Computed values

With AM05, we obtain for barium lanthanum ruthenium oxide (Ba₂LaRuO₆) (space group No. 2) (under 16 GPa pressure) (remark: not the ground state) a calculated energy band gap of 0.00 eV.
With HSE12+SOC, we obtain for cesium zirconium chloride (Cs₂ZrCl₆) (space group No. 164) (ε_[1-100] = +1.5%, uniaxial) a calculated min. direct gap of 5.505 eV, a strain energy Es of 0.417 meV/atom and a tension-positive uniaxial stress of 0.269 GPa. In the lab, Cs2ZrCl6 (Fm-3m) shows an optical gap of 4.77 eV (nanostructure, UV-visible absorption onset).
Calculations on α-SnS (under 1.5 GPa pressure) with HSE yield a calculated min. direct gap of 1.473 eV. In experiments on SnS (alpha-SnS, orthorhombic Pnma) at ambient pressure, the smallest direct gap is 1.39 eV (single crystal, 27 K, spectroscopic ellipsometry).
With rVV10, we obtain for BiSb3S6 (space group Cm) (remark: without LO-TO splitting) a highest optical phonon frequency at Γ of 274 1/cm.
Calculations on GeSi₂ (space group No. 119) with M11 yield a calculated energy band gap of 4.72 eV.
With vdW-DF-cx, we obtain for K3H2F (space group P-3m1) a bulk modulus B of 18 GPa.
With LDA+SOC, we obtain for ZrGaAl2 (space group I4/mmm) a calculated energy band gap of 0.00 eV.
Calculations on VMo₂S₅Se (space group No. 156) with LDA (remark: doubtful: it includes the strain energy of another functional's geometry) yield a ΔHf of -1.02 eV/atom.
Calculations on TiAl intermetallic (space group No. 51) with LDA (VWN) yield a density of electronic states g(E) within roughly 0.2 eV on either side of the Fermi level of 1.036 states/eV per atom and a ⟨vF⟩ of 2.180 10⁵ m/s.
With WC, we obtain for In₅As₃Sb₂ (space group No. 44) a volume per atom of 31.0 Å3/atom.
With PBE0, we obtain for HgGeF₆ (space group No. 148) a volume per atom of 14.6 Å3/atom.
With GGA-PBEsol, we obtain for molybdenum tungsten iron silicide (MoWFe₆Si₄) (space group No. 139) a density of electronic states g(E) within roughly 0.4 eV on either side of the Fermi level of 0.620 states/eV per atom, a GH of 152.4 GPa, an E_VRH of 387.7 GPa, an ω_max(Γ) of the simulation cell of 437.8 1/cm, a ΔH_mix relative to WFe₃Si₂ (P4/mmm) and MoFe₃Si₂ (P4/mmm) of -0.594 meV/atom and a Poisson's ratio from the Hill-averaged bulk and shear moduli of 0.272.
Calculations on iridium platinum silicide (IrPtSi₂) (space group No. 26) with vdW-DF-cx yield a ΔHf of -0.70 eV/atom.
With GGA-PBEsol, we obtain for BeCd₃STe₃ (space group No. 156) a calculated min. direct gap of 0.433 eV.
Calculations on GaAsO4 (space group I41/amd) with r²SCAN yield a hole effective mass (harmonic mean over directions) of 2.033 m₀.
Calculations on Ti₂VGe₂Si₄ (space group No. 21) with PBEsol+DMFT yield a largest screened d-shell local moment in the paramagnetic phase of 0.133 μ_B, a largest instantaneous d-shell moment m_inst of 1.868 μ_B and a QP mass enhancement of 1.139.
With HSE06+D3(BJ), we obtain for InGaS₂Se (space group No. 36) (-2.25% strain along [010], no Poisson relaxation) (remark: without LO-TO splitting) a highest optical phonon frequency at Γ of 403 1/cm.
Calculations on copper tin sulfide (Cu₃Sn₂S₂) (space group No. 166) with LDA yield a density of electronic states g(E) within roughly 0.2 eV on either side of the Fermi level of 0.413 states/eV per atom.
Calculations on tin sulfide (SnS₂) (space group No. 122) with r²SCAN yield an a of 5.897 angstrom, a c of 9.933 angstrom, a mass per unit volume of 3.515 g cm⁻³, a mean distance to the closest neighbouring atom of 2.409 angstrom and a mean Sn–neighbor distance (4 nearest neighbors) of 2.409 angstrom. Experimentally, SnS2 (hexagonal, P-3m1) has a density of 4.51 g/cm³.
With r²SCAN, we obtain for NbRu₂Cu intermetallic (space group No. 123) an a of 3.931 angstrom, a c of 3.623 angstrom, a mass per unit volume of 10.64 g cm⁻³ and a mean distance to the closest neighbouring atom of 2.673 angstrom.
Calculations on LaRh₃Al₂ intermetallic (space group No. 191) with HSE yield a ΔHf of -1.11 eV/atom.
With GGA-PBEsol, we obtain for In₃Al₂N₃As₂ (space group No. 160) a volume per atom of 17.8 Å3/atom.
Calculations on scandium cadmium bismuth oxide (ScCd₂BiO₆) (space group No. 146) with LDA yield a volume per atom of 12.7 Å3/atom.
Calculations on Sc3As2S (space group Immm) (at 10 GPa) with GGA-PBEsol yield a volume per atom of 17.3 Å3/atom.
With SOGGA, we obtain for indium gallium aluminum arsenide (InGa₂AlAs₄) (space group No. 25) (+1.6% biaxial strain parallel to (100)) (remark: without LO-TO splitting) a highest optical phonon frequency at Γ of 361 1/cm.
With PET-OMat-S (machine-learned potential), we obtain for Y₄Si₃Ge (space group No. 8) an ω_max(Γ) of the simulation cell of 321.2 1/cm and a ΔH_mix relative to YSi (Cmcm) and YGe (Cmcm) of 6.377 meV/atom.
Calculations on Mg₅S₃Te₂ (space group No. 119) with rVV10 yield a volume per atom of 27.0 Å3/atom.
With GGA-PBEsol, we obtain for zinc-blende BeTe (ε_[001] = +1.5%, uniaxial) a calculated min. direct gap of 3.553 eV. As measured, unstrained BeTe (zinc blende, F-43m) has a smallest direct gap of 4.1 eV (300 K, optical reflection).
With PET-OMat-S (machine-learned potential), we obtain for InGaPSb (space group P21/m) a volume per atom of 24.0 Å3/atom.
Calculations on CuAgGeS2Te (space group Cm) (+3% biaxial strain in the (010) plane) with N12 yield a volume per atom of 23.4 Å3/atom.
Calculations on cesium rubidium magnesium bromide (CsRb₂MgBr₅) (space group No. 71) (+1.5% biaxial strain parallel to (100)) with PET-MAD-S 1.6+D3(BJ) (machine-learned potential) yield a strain energy Es of 1.896 meV/atom and an avg. in-plane stress (+ = tension) of 0.545 GPa.
With LDA, we obtain for Sb₃GaP₄ (space group No. 156) (remark: doubtful: it relaxed to a cell whose proportions differ from the given one's by over 8%; without LO-TO splitting) a highest optical phonon frequency at Γ of 401 1/cm.